Simulation summary

- isoferroplatinum (FePt₃), -0.8% (001) biaxial strain: r2SCAN meta-GGA (remark: not the ground state; without LO-TO splitting) ω_max(Γ) 192 1/cm
- CaTl₂Br₄ (space group C2/m): SevenNet-l3i5 (machine-learned potential) (remark: without LO-TO splitting) ω_max(Γ) 178 1/cm
- Rb4HCl3 (space group Cmmm): DFT (PBEsol) (remark: without LO-TO splitting) ω_max(Γ) 469 1/cm
- MgAg₂SnS₄ (space group I-4): PET-OMAD-S (machine-learned potential) (remark: without LO-TO splitting) ω_max(Γ) 342 1/cm
- SrAuIn₂Ge (space group I4mm), uniaxially strained by -0.5% along [110]: PET-OMat-S (machine-learned potential) (remark: without LO-TO splitting) ω_max(Γ) 186 1/cm
- Sn₃Ge₂C (space group I-4m2), +2% [001] uniaxial strain, lateral dimensions fixed: DFT (PBEsol) (remark: without LO-TO splitting) ω_max(Γ) 434 1/cm
- VPtAl₂ (space group P4/mmm): HSE06 hybrid DFT (remark: without LO-TO splitting) ω_max(Γ) 379 1/cm
- AgCuZnPbSe₄ (space group I-4): PET-OMat-S (machine-learned potential) (remark: without LO-TO splitting) ω_max(Γ) 192 1/cm
- IrSi2 (space group I4/mcm): DFT-LDA (remark: without LO-TO splitting) ω_max(Γ) 485 1/cm
- In4GaP3Sb2 (space group R3m), +0.8% biaxial strain in the (11-20) plane: DFT (PBEsol) (remark: without LO-TO splitting) ω_max(Γ) 308 1/cm
- RhBiSe (space group P2₁3), using the RhSbSe cell parameters: r2SCAN meta-GGA (remark: without LO-TO splitting) ω_max(Γ) 245 1/cm
- AlB₂N₃ (space group Cm), at 2.5 GPa: r2SCAN+rVV10 (remark: without LO-TO splitting) ω_max(Γ) 1329 1/cm
- W₂MoS₆ (space group Cm), +2.4% (001) biaxial strain, out-of-plane dimension fixed: PET-OMat-S+D3(BJ) (machine-learned potential) (remark: without LO-TO splitting) ω_max(Γ) 436 1/cm
- GaAlPSb (space group P-4m2), at 1.5 GPa: r2SCAN meta-GGA (remark: without LO-TO splitting) ω_max(Γ) 412 1/cm
- YTaGe (space group P4/nmm): r2SCAN meta-GGA (remark: without LO-TO splitting) ω_max(Γ) 208 1/cm
- CoNiCuAl₂ (space group P3m1), shear strain of +3% between the [0001] and [1-100] directions: PET-OMat-S (machine-learned potential) (remark: without LO-TO splitting) ω_max(Γ) 396 1/cm
- YCd₂AsO₆ (space group R3): r2SCAN meta-GGA (remark: without LO-TO splitting) ω_max(Γ) 740 1/cm
- Pb₂AlNbO₆ (space group I4/m): Hartree-Fock (remark: without LO-TO splitting) ω_max(Γ) 878 1/cm
- AgCd₂GaSe₄ (space group I-42m): DFT-LDA (remark: without LO-TO splitting) ω_max(Γ) 247 1/cm
- ordered Zr₀.₅Hf₀.₅NiGe₂ (space group P4mm): MACE-MPA-0 (machine-learned potential) (remark: without LO-TO splitting) ω_max(Γ) 251 1/cm
- SrCa₂Zn₂ (space group Cmmm): MACE-MPA-0 (machine-learned potential) (remark: without LO-TO splitting) ω_max(Γ) 156 1/cm
- Ga₃N₂As (space group P3m1): DFT (PBEsol) (remark: without LO-TO splitting) ω_max(Γ) 628 1/cm
- BeCd₂SSe₂ (space group P3m1): PET-MAD-S 1.6 (machine-learned potential) (remark: without LO-TO splitting) ω_max(Γ) 365 1/cm
- ordered Sn₀.₅Ge₂.₅N₄ (space group F-43m), +1.6% (001) biaxial strain: r2SCAN meta-GGA (remark: without LO-TO splitting) ω_max(Γ) 891 1/cm
- primitive-mixed CuAu Cu₂ZnSnS₄, -3.6% (001) biaxial strain: PET-OMAD-S (machine-learned potential) (remark: without LO-TO splitting) ω_max(Γ) 338 1/cm; vs measured: unstrained Cu2ZnSnS4 (I-4): highest zone-centre phonon = 352 cm⁻¹ (single crystal, polarised Raman scattering)
- Sc₆As₃TeSe₂ (space group C2/m): r2SCAN meta-GGA (remark: without LO-TO splitting) ω_max(Γ) 275 1/cm
- LuScB2O6 (space group R-3), +1% uniaxial strain along [0001], other dimensions held: HSE06 hybrid DFT (remark: without LO-TO splitting) ω_max(Γ) 1261 1/cm
- HfZr2Ru3 (space group P4/mmm), -1.5% uniaxial strain along [001]: r2SCAN meta-GGA (remark: without LO-TO splitting) ω_max(Γ) 273 1/cm
- ordered Sr₂.₅Ca₀.₅Ag₂Zn (space group C2/m), at 8 GPa: SevenNet-0 (machine-learned potential) (remark: without LO-TO splitting) ω_max(Γ) 175 1/cm
- Ta₂O₅ (space group Cmmm): DFT (PBEsol) (remark: without LO-TO splitting) ω_max(Γ) 849 1/cm
- RbTcF₆ (space group Fm-3m), +3% (110) biaxial strain, out-of-plane dimension fixed: PET-OMat-S (machine-learned potential) (remark: without LO-TO splitting) ω_max(Γ) 618 1/cm
- TiNi₃Al₂ (space group P4/mmm): r2SCAN meta-GGA (remark: without LO-TO splitting) ω_max(Γ) 344 1/cm